When Sr₄Mg₃Al [P4/mmm] is calculated with HSE06, the density of states N(E) averaged over approximately E_F ± 0.2 eV is 0.657 states/eV per atom.
We ran r2SCAN on HfZrTi₂N₄ (110) [P4mm] (6.6 Å thin film) and found that its E_vac − E_F is 2.31 eV.
When NbCoGe [P6₃mc] is calculated with r²SCAN-L, the calculated energy band gap is 0.00 eV.
We ran HSE06 on Au3Sn2Bi2 [C2/m] (remark: doubtful: it includes the strain energy of another functional's geometry) and found that its formation energy from the elements is -0.06 eV per atom.
When Co₂Pt [C2/m] is calculated with PBEsol+SOC, the net magnetic moment μ is 1.24 μ_B/atom.
We ran TASK on an antimony substitutional on tungsten (next to 6 Se) in WMoSeTe₃ [P3m1] (Sb doping level: 12.5%) (remark: doubtful) and found that its total magnetic moment per cell is 0.125 Bohr magnetons and its maximum site-projected spin moment is 0.043 Bohr magnetons.
We ran HSE06 on Li₃RhH₄ [Cmcm] and found that its calculated maximum gap around the Fermi energy is 1.060 eV and its calculated E_gap (HOMO-LUMO) is 1.060 eV.
We ran HSE06 on a (100) film of FeIrB (~8 Å thick, indexed on the ordered crystal's axes, outermost Fe replaced by Co) and found that its calculated energy band gap is 0.00 eV.
When SrS₂O₆ [R3] is calculated with rVV10 (remark: without LO-TO splitting), the highest-frequency Γ mode without LO–TO splitting is 1143 cm-1.
We ran HSE06+D3(BJ) on a neutral vacancy on the sulfur sublattice (site 2 of 3) in TaSnS₃Se [P3m1] (pure-element reservoirs, 24-atom supercell) (remark: doubtful: it includes the strain energy of another functional's geometry) and found that its formation energy E_f is 2.25 eV.
When ErTiGe [P4/nmm] is calculated with LDA+U, the density of states N(E) averaged over approximately E_F ± 0.2 eV is 2.266 states/eV per atom, the DOS spin polarization near E_F is -51.37 % and the maximum site-projected spin moment is 2.327 Bohr magnetons. In experiments on ErTiGe (P4/nmm), the ordered moment is 8.6 μB (for Er, give or take 0.2, at 2 K, by neutron diffraction, on a powder).
We ran PBEsol on Fe₅Pt₃Pd₂ (101) [P4/mmm] (10.6 Å thin film) and found that its mean nearest-neighbour (NN) spacing is 2.534 Å, its height difference between the highest and lowest nuclei in the film is 10.02 Å and its closest atom–atom distance is 2.378 Å.
We ran HSE06 on Pd₈Cu₃ (001) [C2/m] (9.4 Å thin film) and found that its calculated energy band gap is 0.00 eV.
We ran HSE06 on Y₃PdCu₂ (110) [P4/mmm] (9.7 Å thin film) (remark: doubtful: it includes the strain energy of another functional's geometry) and found that its surface energy per unit area is 1.05 J/m^2.
We ran r2SCAN on a ruthenium substitutional on iron in Ta₃FeS₆ [P6₃22] (substituted fraction x = 1/4) and found that its density of states N(E) averaged over approximately E_F ± 0.4 eV is 0.392 states/eV per atom, its DOS spin polarization near E_F is -32.70 %, its total magnetic moment per cell is 11.59 Bohr magnetons and its maximum site-projected spin moment is 3.381 Bohr magnetons.
We ran LDA+U on neutral iron on the niobium site in FeNbF₆ [Fm3̄m] (supercell of 32 atoms) and found that its density of states N(E) averaged over approximately E_F ± 0.4 eV is 0.550 states/eV per atom, its DOS spin polarization near E_F is -67.34 %, its total magnetic moment per cell is 18.97 Bohr magnetons and its maximum site-projected spin moment is 4.260 Bohr magnetons.